First-principles data

| compound | space group | system | method | formation energy [eV per atom] | lab value |
|---|---|---|---|---|---|
| CoCuSrF₇ | C2/c | - | HSE06 hybrid DFT | -2.67 | - |
| Rh₂MnNb | Fm3̄m | - | r2SCAN meta-GGA | -0.47 | - |
| Ba4PtN2 | P2/m | - | r²SCAN+rVV10 | -0.65 | - |
| KCr3Te3 | P63/m | - | DFT (PBE) | -0.38 | - |
| Rh₃RuFe₄ | P4/mmm | - | r2SCAN meta-GGA | -0.17 | - |
| GdCl₂ | P6₃/mmc | - | r²SCAN+rVV10 | -2.43 | - |
| SnLaSbP | P4/nmm | - | r2SCAN meta-GGA | -0.82 | - |
| HfYCaB₆ | P6mm | - | r2SCAN meta-GGA | -0.64 | - |
| TiRbO₂ | I4̄2d | - | r2SCAN meta-GGA | -2.50 | - |
| Al₂Nb₃N | P4₁32 | - | r2SCAN meta-GGA | -0.80 | - |
| La2Mg2Ir3Si3 | P-4m2 | - | DFT (PBE) | -0.56 | - |
| CaNaSb | P6₃/mmc | - | r²SCAN+rVV10 | -0.94 | - |
| TiMgF₆ | R3̄ | spin-restricted | r2SCAN meta-GGA | -3.77 | - |
| Cr₃GaSe₆ | P31m | - | DFT (PBE) | -0.46 | - |
| Bi₂PdNi | P3̄m1 | - | r2SCAN meta-GGA | -0.13 | - |
| Cs2Ni(CO3)2 | C2/m | - | DFT (PBE) | -1.53 | - |
| Tl2InGaTe4 | I-42m | - | r2SCAN meta-GGA | -0.47 | - |
| AgRbSe | P6̄m2 | - | r²SCAN+rVV10 | -0.79 | - |
| RuAlO₄ | Pnc2 | - | r2SCAN meta-GGA | -1.97 | - |
| FeK₂Br₄ | P1̄ | - | r²SCAN+U | -1.50 | - |
| C15 YIr2 | Fd-3m | - | r2SCAN meta-GGA | -0.87 | formation enthalpy -178.2 kJ/mol (powder, direct synthesis calorimetry at 1473 K) |
| LiWIr2 | Fm-3m | - | r2SCAN meta-GGA | -0.21 | - |
| RhRb₄O₅ | I4 | - | r2SCAN meta-GGA | -1.19 | - |
| Rh3PdAl3 | R-3 | - | r2SCAN meta-GGA | -0.97 | - |